HSE06 predicts that a neutral Se vacancy (next to 1 Cd and 3 Zn) in CdZn4Se2Te3 (Cm) (30-atom cell, from the pure elements) (remark: doubtful: it includes the strain energy of another functional's geometry) has a defect formation enthalpy ΔH$_f$ of 3.19 eV. LDA predicts that Sc1 Sn3 (P6$_3$/mmc) has a D(E) averaged from about 0.4 eV below to about 0.4 eV above E$_F$ of 0.600 states/eV per atom. SOGGA11 predicts that fluorite-type cobalt disilicide (Fm-3m) has a cell volume per atom of 13.1 Å³/atom. In the lab, it shows a volume of 12.87 Å³/atom (diffraction). r²SCAN predicts that Sc1 Te8 Y3 (C2) has a formation enthalpy of -1.32 eV atom⁻¹. HSEsol gives nickel metavanadate (010) (Amm2) (thickness t = 10.7 Å) a maximum spin magnetic moment on a single atom of 1.715 μ_B. PBEsol gives the Ga$_{\mathrm{Ge}}$ defect in Au1 Ca1 Ge1 Y1 (F-43m) (1/8 substitution) a ΔE$_{sub}$ of 0.23 eV. r²SCAN gives Bi1 Y1 Zr1 (100) (I4/mmm) (thickness t = 8.5 Å) a D(E) averaged from about 0.2 eV below to about 0.2 eV above E$_F$ of 1.277 states/eV per atom. r²SCAN+D4 predicts that In3 Sr4 Zn1 (P4/mmm) (remark: doubtful: it includes the strain energy of another functional's geometry) has a formation enthalpy of -0.43 eV atom⁻¹. HSE03 predicts that the Co$_{\mathrm{Cu}}$ defect in Ba1 Cu2 Ga5 (Immm) (1/8 substitution) has a D(E) averaged from about 0.4 eV below to about 0.4 eV above E$_F$ of 0.296 states/eV per atom. PBEsol gives La1 Mg2 Zn3 (P6/mmm) a D(E) averaged from about 0.4 eV below to about 0.4 eV above E$_F$ of 0.444 states/eV per atom. PBEsol gives Tl substituting for Si in a sheet of ScSiSe3 (1 in 8) a CBM depth below vacuum of 5.40 eV. BLYP predicts that H6 Mg2 Ru1 (Fm-3m) (remark: doubtful: it includes the strain energy of another functional's geometry) has a formation enthalpy of -0.30 eV atom⁻¹. HSE06 gives Au7 Cu1 Pd2 Sn6 (Pm) a formation enthalpy of -0.18 eV atom⁻¹. r²SCAN predicts that the neutral Nb$_{\mathrm{Mo}}$ defect (next to 8 Mo) in Mo8 Nb1 (I4/mmm) (supercell size: 27 atoms) has a D(E) averaged from about 0.4 eV below to about 0.4 eV above E$_F$ of 0.558 states/eV per atom. LDA predicts that Pb substituting for Lu in LiLuC2O6 (R-3) (1 in 4) (remark: doubtful: the moment doesn't fit the electron count, so bands are partly filled on this k-mesh) has a calculated width of the largest electronic gap close to E$_F$ of 3.702 eV and a calculated E$_{LUMO}$ − E$_{HOMO}$ of 0.000 eV. r²SCAN predicts that Ba1 Mn1 O8 S2 (P321) has a unit-cell edge length a of 5.123 Å and a unit-cell edge length c of 7.612 Å.